At the GGA-PBEsol level, Bi2Se2Te (I-4m2) shows a cell volume per atom of 35.4 Å³ per atom. As measured, Bi2Se2Te (R-3m) has a volume of 29.43 Å³/atom (diffraction).
At the MS2 level, MgY4ScFe2 (R-3m) shows a magnetization M of 0.45 μ_B/atom.
According to GGA-PBE, the lithium calcium fluoride LiCaF₃ (#221) has a computed band gap Eg of 6.49 eV.
According to TPSS, chalcopyrite silver thioaluminate (in the unit cell of AgGaS₂) has a computed band gap Eg of 2.09 eV. In the lab, unstrained AgAlS2 (I-42d) shows a band gap of 3.13 eV (single crystal, room-temperature gap).
At the AM05 level, the iron nickel boride FeNiB₂ (#38) (-2% strain applied along the [010] axis) shows a magnetization M of 0.16 μ_B/atom.
According to PBE+D3(BJ), KCuF2 (P4/mmm) has a cell volume per atom of 15.3 Å³ per atom.
At the GGA-PBE level, intermetallic Bi₂Pd (#139) shows a near-Fermi-level density of states (DOS, window half-width ≈ 0.2 eV) of 0.440 states/eV per atom.
At the SevenNet-l3i5 (machine-learned potential) level, cobalt gallate (CoGa₂O₄) (#227) (remark: not the ground state) shows a cell volume per atom of 10.8 Å³ per atom.
According to GGA-PBE, Hg4Te3S (Cmmm) has a computed band gap Eg of 0.00 eV.
At the GGA-PBEsol level, Pb3Ti2SnO9 (Cm) (+4.5% shear strain between [001] and [010]) shows a harmonic average of the effective mass of holes over crystal directions of 0.536 mₑ, an energy relative to the unstrained structure of 5.134 meV atom⁻¹ and a shearing stress (τ) of 2.545 GPa.
At the r²SCAN level, Mg₃PAs (#25) (ε_biax = +3% in the (001) plane, all other strains zero) shows an energy relative to the unstrained structure of 16.35 meV atom⁻¹ and a mean in-plane normal stress in the tension-positive convention of 3.649 GPa.
According to GGA-PBE, hexagonal-diamond germanium (#194) has a cell volume per atom of 24.1 Å³ per atom. In experiments on Ge (Fd-3m), the volume is 22.64 Å³/atom (298 K, diffraction).
According to GGA-PBE, AlBNAs (#160) ((0001) plane strained biaxially by -2.25%) has a cell volume per atom of 12.2 Å³ per atom.
According to GGA-PBE, the sodium manganese indium telluride NaMn₂InTe₄ (#121) (+3% strain applied along the [110] axis) has a magnetization M of 0.00 μ_B/atom.
At the PET-MAD-S 1.6 (machine-learned potential) level, intermetallic Sc₂Nb₂Al₃ (#191) shows a cell volume per atom of 18.2 Å³ per atom.
At the GGA-PBE level, MAX-phase Ti₂CGe (-2.25% strain applied along the [0001] axis) (remark: doubtful) shows a Fermi-level density of states of 0.393 states/eV per atom.